Calculated properties

We ran LDA on LaRhP (I4_1md) and found that its ΔHf is -1.29 eV/atom.

When chromium tetraboride (CrB4) (Immm) (-1.6% uniaxial strain parallel to [100]) is calculated with MACE-MPA-0 (machine-learned potential), the mean atomic volume is 7.5 Å^3/atom. Experiment gives unstrained CrB4 (Immm) a volume of 7.48 Å³/atom (293 K, diffraction).

When Ba2ScAlO5 (Imma) is calculated with GGA-PBEsol, the B0 is 118 GPa.

We ran r²SCAN on FrPdSe2 (Cmcm) and found that its near-Fermi-level density of states (DOS, window half-width ≈ 0.2 eV) is 0.850 states/eV per atom.

We ran GGA-PBEsol on InGa3Sb4 (Pm) and found that its Debye temperature from elastic wave velocities is 231.1 K.

When Pb2HgSnSe4 (R-3m) is calculated with AM05, the calculated energy gap is 0.29 eV.

When AlCdPt2In2 (P-4m2) (on the lattice of MgCdPt2In2) is calculated with r²SCAN, the lowest zone-center optical phonon frequency (negative if imaginary) is 67.69 cm-1.

When CdI2-type hafnium diselenide is calculated with HSE06+D3(BJ), the calculated energy gap is 1.16 eV. As measured, it has a band gap of 1.13 eV (1T octahedral layered).

When yttrium indium oxide (YInO3) (Cm) is calculated with GGA-PBEsol, the static k value is 22.3. Experimentally, YInO3 (hexagonal, P63cm) has a static permittivity of 10 (298 K, impedance analysis).

When rutile VO2 (P42/mnm) (+1.5% biaxial strain in the (110) plane) is calculated with r²SCAN, the near-Fermi-level density of states (DOS, window half-width ≈ 0.2 eV) is 0.477 states/eV per atom, the degree of spin polarisation around EF is 100 %, the maximum local spin moment is 1.005 Bohr magnetons, the strain energy per atom is 8.117 meV atom⁻¹ and the ⟨σ∥⟩ (tension positive) is 8.479 GPa.

When LiHfRhGe (F-43m) is calculated with PBEsol+DMFT, the calculated energy gap is 1.52 eV.

We ran optB88-vdW on AuRhS2 (R-3m) and found that its lowest zone-center optical phonon frequency (negative if imaginary) is 74.81 cm-1.

When NbCrN (P4/nmm) (+2% uniaxial strain along [001]) is calculated with HSE, the calculated energy gap is 0.00 eV.

We ran PET-MAD-S 1.6 (machine-learned potential) on CaCd2Zn2Te5 (R3m) (-1.5% uniaxial strain along [0001]) (remark: without LO-TO splitting) and found that its maximum zone-center phonon frequency (no LO-TO splitting) is 233 cm-1.

When La2ScSnN (P4/mmm) is calculated with HSE (remark: doubtful: the average over energy may be far from the value at the Fermi level itself, and can even change the other way), the near-Fermi-level density of states (DOS, window half-width ≈ 0.2 eV) is 0.733 states/eV per atom.

When Hf2TiNbGe2 (P-4m2) is calculated with GGA-PBEsol, the near-Fermi-level density of states (DOS, window half-width ≈ 0.2 eV) is 0.552 states/eV per atom, the Voigt–Reuss–Hill shear modulus is 70.76 GPa, the Young's modulus (Voigt–Reuss–Hill average) is 184.2 GPa, the elastic stiffness coefficient c11 is 198.7 GPa, the elastic stiffness coefficient c12 is 161.5 GPa and the elastic stiffness coefficient c13 is 89.00 GPa.

When HfTa3CN3 (Pm-3m) is calculated with GGA-PBEsol, the mean atomic volume is 10.8 Å^3/atom.

When Co2PdNi2 (C2/m) is calculated with GGA-PBEsol, the lowest zone-center optical phonon frequency (negative if imaginary) is 174.8 cm-1.

When Tl4InBr3I2 (C2/m) is calculated with GGA-PBEsol, the polycrystalline transverse sound velocity is 0.953 km/s and the Debye temperature from elastic wave velocities is 95.45 K.

When PdAgZn (I4mm) is calculated with HSE (remark: doubtful: it relaxed to a cell whose proportions differ from the given one's by over 8%), the mean atomic volume is 15.5 Å^3/atom.

When Ag2Sn3 (P-3m1) (constrained to the Ag2In3 lattice) is calculated with r²SCAN (remark: without LO-TO splitting), the maximum zone-center phonon frequency (no LO-TO splitting) is 148 cm-1.

We ran r²SCAN on K2PtF4 (P4/mmm) and found that its mean atomic volume is 18.2 Å^3/atom.

We ran LDA on MnZn6CoN2 (I4/mmm) (remark: doubtful) and found that its magnetization M is 0.10 μB per atom.

We ran GGA-PBEsol on calcium fluoride (CaF2) (P-62m) (remark: without LO-TO splitting) and found that its maximum zone-center phonon frequency (no LO-TO splitting) is 424 cm-1. In experiments on CaF2 (fluorite, Fm-3m), the highest zone-centre phonon is 320 cm⁻¹ (Raman spectroscopy).

When V4AuCuC2 (P-6m2) is calculated with PET-MAD-S 1.6 (machine-learned potential), the lowest zone-center optical phonon frequency (negative if imaginary) is 68.49 cm-1.

We ran HSE on InGaAlP3 (Imm2) and found that its calculated energy gap is 2.25 eV.

We ran MS-B86bl on h-boron nitride (at 2 GPa) and found that its calculated energy gap is 4.54 eV. As measured, BN (hexagonal (α-BN), P63/mmc) at ambient pressure has a band gap of 6.0 eV (approximate).

We ran WC on HfIr2Ga (I4/mmm) and found that its near-Fermi-level density of states (DOS, window half-width ≈ 0.2 eV) is 0.223 states/eV per atom and its average Fermi velocity is 8.771 10⁵ m/s.

When Al2B2AsP3 (Pm) is calculated with GGA-PBEsol (remark: doubtful), the static k value is 11.7.

When Ti3Ru (Fm-3m) is calculated with LDA (VWN), the magnetization M is 0.00 μB per atom.

We ran GGA-PBEsol on HgBiAs (P3m1) and found that its mean atomic volume is 26.4 Å^3/atom.

We ran DD-r2SCANH on Be2ZnSe3 (Cc) (+3.6% biaxial strain in the (001) plane) and found that its calculated direct gap Eg,dir is 4.041 eV.